Computed values

formula & symmetry & case & measured & method & mean atomic volume [Å³/atom] \\
\hline
MgZr2Pt9 & P4/mmm & +1% biaxial strain parallel to (110) & - & GGA-PBEsol & 15.8 \\
C12H11Cl3CoN6 & P-1 & P = 0.5 GPa & C12H11Cl3CoN6 (P-1) at ambient pressure: volume = 11.87 Å³/atom (100 K, diffraction) & SevenNet-0+D3(BJ) (machine-learned potential) & 10.7 \\
Co4PdNi & Amm2 & - & - & MACE-MPA-0 (machine-learned potential) & 11.8 \\
Cs3Rb2CuSbAs & R3m & - & - & r²SCAN & 39.7 \\
zinc-blende BeSe & F-43m & -1% biaxial strain in the (111) plane & - & HSE & 16.7 \\
LaIr2Ga2 & P4/nmm & - & - & GGA-PBEsol & 18.5 \\
titanite-type CaSi2O5 & C2/c & - & volume = 10.00 Å³/atom (diffraction) & PBEsol+D3 & 10.0 \\
V5Se2S2 & C2/m & +3.6% biaxial strain parallel to (001) & - & r²SCAN & 15.6 \\